{"formula": "ordered CoGe0.25Si0.75", "sg": "R3, No. 146", "xc": "r²SCAN", "volume per atom [Å³ per atom]": 10.9}
{"formula": "Fe2PdMn", "sg": "P3m1", "case": "-1% biaxial strain in the (0001) plane", "xc": "SevenNet-l3i5 (machine-learned potential)", "remark": "not the ground state", "volume per atom [Å³ per atom]": 11.7}
{"formula": "intermetallic Mg2Cu5", "sg": "I4/mmm, No. 139", "case": "+3% (001) biaxial strain", "xc": "PET-MAD-S 1.6 (machine-learned potential)", "volume per atom [Å³ per atom]": 13.8}
{"formula": "wurtzite gallium phosphide", "sg": "P63mc, No. 186", "xc": "PBEsol", "volume per atom [Å³ per atom]": 20.1, "observed": "GaP (F-43m): volume = 20.24 Å³/atom (diffraction)"}